Calculated properties

Cd₄HgSe₅ (R3m, no. 160) by r²SCAN+rVV10 → slope of ω(P) for the highest-energy phonon 4.8 cm-1/GPa, Grüneisen constant of the highest-frequency vibration 1.30, minimum mode Grüneisen parameter for frequencies at or above 50 cm-1 0.7, B 54 GPa
Zn2FeCr3O8 (R-3m) by r²SCAN+U → slope of ω(P) for the highest-energy phonon 4.8 cm-1/GPa, Grüneisen constant of the highest-frequency vibration 1.39, minimum mode Grüneisen parameter for frequencies at or above 50 cm-1 -0.32, B 195 GPa
Fe₃Ge (Fm3̄m, no. 225) by DFT (r2SCAN) → slope of ω(P) for the highest-energy phonon 2.7 cm-1/GPa, Grüneisen constant of the highest-frequency vibration 1.48, minimum mode Grüneisen parameter for frequencies at or above 50 cm-1 1.48, B 155 GPa
D019 MoRh₃ by DFT (r2SCAN) → slope of ω(P) for the highest-energy phonon 2.1 cm-1/GPa, Grüneisen constant of the highest-frequency vibration 2.61, minimum mode Grüneisen parameter for frequencies at or above 50 cm-1 1.59, B 295 GPa
BrIPb (Pnma, no. 62) by r²SCAN+rVV10 → slope of ω(P) for the highest-energy phonon 3.1 cm-1/GPa, Grüneisen constant of the highest-frequency vibration 0.40, minimum mode Grüneisen parameter for frequencies at or above 50 cm-1 -0.7, B 19 GPa
MnFe6Al5 (Cmmm) by DFT (r2SCAN) → slope of ω(P) for the highest-energy phonon 1.8 cm-1/GPa, Grüneisen constant of the highest-frequency vibration 0.42, B 91 GPa
ClMoO₄Yb (P1̄, no. 2) by DFT (r2SCAN) → slope of ω(P) for the highest-energy phonon 6.0 cm-1/GPa, Grüneisen constant of the highest-frequency vibration 0.40, minimum mode Grüneisen parameter for frequencies at or above 50 cm-1 -1.9, B 63 GPa
AlAs₂In (R3m, no. 160) by r²SCAN+rVV10 → slope of ω(P) for the highest-energy phonon 5.8 cm-1/GPa, Grüneisen constant of the highest-frequency vibration 1.10, minimum mode Grüneisen parameter for frequencies at or above 50 cm-1 -1.7, B 68 GPa
Cu4CdZnSn2S8 (P-42m) by DFT (r2SCAN) → slope of ω(P) for the highest-energy phonon 5.9 cm-1/GPa, Grüneisen constant of the highest-frequency vibration 1.23, minimum mode Grüneisen parameter for frequencies at or above 50 cm-1 -1.4, B 74 GPa
La₂SrZn₆ (P6/mmm, no. 191) by DFT (r2SCAN) → slope of ω(P) for the highest-energy phonon 5.0 cm-1/GPa, Grüneisen constant of the highest-frequency vibration 1.50, minimum mode Grüneisen parameter for frequencies at or above 50 cm-1 0.9, B 47 GPa
rhombohedral LaGaO3 (R-3c) by DFT (r2SCAN) → slope of ω(P) for the highest-energy phonon 6.8 cm-1/GPa, Grüneisen constant of the highest-frequency vibration 1.77, minimum mode Grüneisen parameter for frequencies at or above 50 cm-1 -0.08, B 187 GPa; vs observed: LaGaO3 (Pnma): bulk modulus 172 GPa (isothermal equation of state from diffraction to 2.2 GPa)
GeLaPt (I4₁md, no. 109) by DFT (r2SCAN) → slope of ω(P) for the highest-energy phonon 4.3 cm-1/GPa, Grüneisen constant of the highest-frequency vibration 2.04, minimum mode Grüneisen parameter for frequencies at or above 50 cm-1 1.4, B 107 GPa; vs observed: bulk modulus 144 GPa (tetragonal, non-centrosymmetric ordered alpha-ThSi2 type, 300 K, high-pressure synchrotron powder XRD)